Ba₂La₂O₂SeS₂ (space group C2/m, monoclinic) / DSH+SOC / theoretical energy band gap: 3.69 eV
ordered Cs₀.₅K₀.₅Br (space group R-3m, rhombohedral), under an applied pressure of 2 GPa / BLYP+D3 / theoretical min. direct gap: 4.487 eV
KHg₂InSe₄ (space group I222, orthorhombic), +3% shear, axes [100] and [010] / PET-OMAD-S (machine-learned potential) / strain energy: 1.003 meV/atom / shearing stress (τ): 0.367 GPa
Cd₂Ni₃Si (space group R-3m, rhombohedral) / r2SCAN+rVV10 / theoretical energy band gap: 0.00 eV
CaIn₂SnO₆ (space group R3, rhombohedral) / DFT (r2SCAN) / volume per atom: 13.0 A^3/atom
Nb₄Mn (space group I4/m, tetragonal), biaxially strained by +1% in the (001) plane / PET-MAD-S 1.6 (machine-learned potential) / lowest optical phonon frequency at Γ (imaginary shown as negative): 136.6 cm-1
LuSi2NbO8 (space group I-4m2) / DFT-PBEsol / E_f: -2.98 eV per atom
Ti4C2SnP (space group P-6m2) / DFT (r2SCAN) / e-ph resistivity at 300 K (I ∥ ab): 15.22 micro-ohm cm / c-axis electron-phonon resistivity at 300 K: 50.80 micro-ohm cm / electron-phonon coupling parameter: 0.178 / mean free path of electrons at 300 K: 12.56 nm
HgPb2I4 (space group C2/m) / hybrid DFT (HSE06) / theoretical energy band gap: 2.56 eV
Li₂AcInSe₃S (space group Cm, monoclinic) / DFT (r2SCAN) / static dielectric constant: 14.8
ordered Sn₀.₅Si₀.₅P (space group I-42d, tetragonal) / PET-OMAD-S (machine-learned potential) / E_f: 0.03 eV per atom
K2PI5 (space group I4mm) / DFT (LDA) / volume per atom: 38.6 A^3/atom
GaBNP (space group P3m1, trigonal), under an applied pressure of 2 GPa / MN12-SX / theoretical min. direct gap: 1.306 eV
Hf₄RuAl (space group I422, tetragonal) / DFT-PBEsol / volume per atom: 19.1 A^3/atom
Ti3FeAl4 (space group P4/mmm) / DFT (r2SCAN) / density of states within about 0.2 eV of the Fermi energy: 0.793 states/eV per atom / G_H: 83.12 GPa / Hill-averaged Young's modulus: 206.1 GPa / C11: 230.2 GPa / C12: 71.89 GPa / C13: 104.5 GPa
In₂AlNSb₂ (space group I-4m2, tetragonal) / hybrid DFT (HSE06) / E_f: 0.13 eV per atom
InSiS₃ (space group P-31m, trigonal), biaxially strained by +1% in the (0001) plane / rVV10 / volume per atom: 22.8 A^3/atom
CuBiW₂O₈ (space group P1, triclinic), biaxially strained by +0.5% in the (001) plane / DFT (r2SCAN) (remark: without LO-TO splitting) / maximum zone-center phonon frequency (no LO-TO splitting): 890 cm-1
In4BAs3Sb2 (space group Cm) / r2SCAN+rVV10 / E_f: -0.11 eV per atom
Au3PS4 (space group P-43m) / BLYP / lowest optical phonon frequency at Γ (imaginary shown as negative): -25.45 cm-1
Cs3RbAu2As2 (space group Pm) / DFT (r2SCAN) (remark: without LO-TO splitting) / maximum zone-center phonon frequency (no LO-TO splitting): 202 cm-1
Nb₂Se (space group P4/nmm, tetragonal) / rev-vdW-DF2 / volume per atom: 19.1 A^3/atom [observed: Nb2Se (C2/m): volume 18.51 Å³/atom (diffraction)]
Sc₂InAlN₄ (space group P2/m, monoclinic), +3.6% [100] uniaxial strain, lateral dimensions fixed / DD-RSH-CAM / theoretical energy band gap: 2.75 eV
Heusler ScPd₂Sn / DFT (r2SCAN) / electron-phonon coupling parameter: 0.762 / mean free path of electrons at 300 K: 3.697 nm [observed: electron–phonon coupling constant 0.52 (polycrystal, by McMillan's formula, inverted McMillan formula from Tc and the Debye temperature)]
Nb2TaVC4 (space group R-3m) / DFT-PBEsol (remark: without LO-TO splitting) / maximum zone-center phonon frequency (no LO-TO splitting): 684 cm-1
Au8Sn (space group I4/mmm) / PET-OMat-S (machine-learned potential) (remark: without LO-TO splitting) / maximum zone-center phonon frequency (no LO-TO splitting): 118 cm-1
TaV₃Pt₄ (space group I4/mmm, tetragonal) / PET-OMAD-S (machine-learned potential) / volume per atom: 14.3 A^3/atom
Rh2Cu3 (space group I4/mmm), at 8 GPa / PET-OMat-S (machine-learned potential) (remark: without LO-TO splitting) / maximum zone-center phonon frequency (no LO-TO splitting): 266 cm-1
cuprite cuprous oxide, +1.5% shear, axes [110] and [001] / SOGGA / lowest optical phonon frequency at Γ (imaginary shown as negative): 63.57 cm-1
LiCu₂SbS₄ (space group I-42m, tetragonal) / HSEsol / directionally averaged hole effective mass (harmonic mean): 0.433 m₀
BaThF₆ (space group Fm-3m, cubic) / hybrid DFT (HSE06) / E_f: -4.18 eV per atom
AuAg₄ (space group I4/m, tetragonal), under an applied pressure of 2.5 GPa / hybrid DFT (HSE06) (remark: without LO-TO splitting) / maximum zone-center phonon frequency (no LO-TO splitting): 152 cm-1